[rVV10] C2H3P (space group #36), under 1.5 GPa pressure (remark: without LO-TO splitting): ω_max(Γ) = 2952 cm⁻¹
[r2SCAN meta-GGA] intermetallic SrAuBi (space group #109): volume per atom = 31.0 Å3/atom; vs experiment: SrAuBi (P63/mmc): volume = 28.80 Å³/atom (diffraction)
[DFT (PBEsol)] intermetallic Rh5Pt (space group #189), with the lattice vectors of Pd5Pt: elastic stiffness constant C33 = 307.0 GPa, elastic stiffness constant C44 = 53.51 GPa, Poisson's ratio (Hill) = 0.317, polycrystalline P-wave velocity = 4.931 km s⁻¹, speed of sound (shear waves, polycrystal) = 2.551 km s⁻¹, elastic Debye temperature θ_D = 347.2 K
[r2SCAN meta-GGA] NiGa2P3 (nickel gallium phosphide) (space group #8): average distance from the Ga site to its 4 nearest neighbors = 2.352 Å